DFT results

At the HSE06@PBE level, cinnabar-type HgO (+1.5% uniaxial strain along [1-100]) shows a calculated band-gap energy of 2.20 eV. Measurements on unstrained HgO (Pnma) find a band gap of 1.9 eV (powder). At the r2SCAN level, ordered Cd0.25Mg0.75S0.75Te0.25 (P3m1) shows a harmonic average of the effective mass of holes over crystal directions of 0.496 mₑ. At the MACE-MPA-0 (machine-learned potential) level, CO4Si (P321) shows a lowest optical-branch frequency at the BZ center (negative for an imaginary mode) of -328.9 cm-1. At the PET-OMAD-S (machine-learned potential) level, Cs2I6PbSn (P4/m) (-3% biaxial strain in the (001) plane) shows an average volume per atom of 43.8 Å^3/atom. According to PBE, LuGdIn2 (Fm-3m) has a Fermi-surface average of vF of 4.217 10⁵ m/s, a Hill-averaged shear modulus GH of 20.76 GPa, a Young's modulus (Voigt–Reuss–Hill average) of 55.26 GPa, an elastic stiffness c11 of 62.48 GPa, an elastic stiffness c12 of 50.36 GPa and an elastic stiffness c44 of 44.22 GPa. According to PBEsol, a 2D sheet of S2V (-1.5% uniaxial strain in its plane, at right angles to a shortest lattice vector) has a mean nearest-neighbour distance of 2.323 angstrom, a vertical distance between the top and bottom atoms of 2.974 angstrom, a distance from sulfur to the closest atom in its first coordination shell of 2.323 angstrom, a distance from sulfur to the furthest atom in its first coordination sphere of 2.334 angstrom and a lateral strain ε_lat (in-plane) of 0.432 %. At the PBE+U level, CsF6FeTl2 (Fm-3m) shows a maximum spin magnetic moment on a single atom of 4.420 Bohr magnetons. According to PBEsol, Al3As2Sb (P3m1) (-1% biaxial strain in the (0001) plane) has an average volume per atom of 24.6 Å^3/atom. At the PBE level, MoTi (Pm-3m) shows a density ρ of 7.514 g/cm^3, a mean nearest-neighbour distance of 2.743 angstrom, a unit-cell edge length a of 3.168 angstrom and an average distance from the Ti site to its 8 nearest neighbors of 2.743 angstrom. At the PW91 level, Au6K4S5 (P31m) shows an electron band mass of 0.69 mₑ. At the PBE+D3(BJ) level, AsBi5Se3Te3 (P3m1) (remark: doubtful: the gap is so narrow that the bands may be inverted) shows a harmonic average of the effective mass of holes over crystal directions of 0.254 mₑ. According to r2SCAN, AlB2Mn2 MAB phase has a density of states within about 0.2 eV of the Fermi energy of 0.327 states/eV per atom, a spin polarization around the Fermi energy of 65.30 % and a maximum spin magnetic moment on a single atom of 0.547 Bohr magnetons. Experiment gives it an ordered moment of 0.71 μB (for Mn, at 1.6 K, by neutron diffraction). According to GFN1-xTB (tight binding), B20 CoSi (P213) (-3% uniaxial strain along [001]) has a strain energy of 8.528 meV atom⁻¹ and a uniaxial stress (+ tensile, − compressive) of -8.105 GPa. According to PET-OMat-S (machine-learned potential), HfN2OTi2 (I4mm) has an average volume per atom of 10.6 Å^3/atom. According to r2SCAN, cotunnite-type CaF2 (-3% uniaxial strain along [010]) has a strain energy of 4.277 meV atom⁻¹ and a uniaxial stress (+ tensile, − compressive) of -3.308 GPa. According to vdW-DF-C09, ordered Sn0.5Ge0.5Se0.5Te0.5 (Pmn21) (+1.5% biaxial strain in the (010) plane) has a calculated band-gap energy of 0.45 eV. At the PBE+D3(BJ) level, InSbSe2Te (R3m) shows an elastic stiffness c44 of 9.50 GPa. At the PBE level, CHf4N2 (F222) shows a density of states within about 0.4 eV of the Fermi energy of 0.479 states/eV per atom. According to GLLB-SC, ordered Sn0.5Ge2.5N4 (R-3m) has a calculated minimum vertical band gap of 2.434 eV. According to r2SCAN, VWCN (R3m) (+2% uniaxial strain along [0001], other dimensions held) has a mean nearest-neighbour distance of 2.070 angstrom, a distance from tungsten to the closest atom in its first coordination shell of 2.156 angstrom and a distance from tungsten to the furthest atom in its first coordination sphere of 2.172 angstrom. According to PBEsol, ordered Sn0.25Si0.25Ge0.5 (P31m) (+3% biaxial strain in the (0001) plane) has a unit-cell edge length a of 7.330 angstrom, a c-axis length of 6.722 angstrom, a density ρ of 4.652 g/cm^3, a mean nearest-neighbour distance of 2.485 angstrom, a distance from silicon to the closest atom in its first coordination shell of 2.418 angstrom and a distance from silicon to the furthest atom in its first coordination sphere of 2.588 angstrom. At the PET-OMat-S+D3(BJ) (machine-learned potential) level, ordered Ga0.8Al0.2N (Cm) shows a Hill-averaged shear modulus GH of 111.5 GPa and a Young's modulus (Voigt–Reuss–Hill average) of 277.5 GPa. According to rVV10+U, AlO4TlZn (R3m) has an electron band mass of 0.21 mₑ. According to WC, a 2D sheet of MoReSe4 (-0.5% biaxial strain in its plane) has a density of states within about 0.2 eV of the Fermi energy of 0.395 states/eV per atom.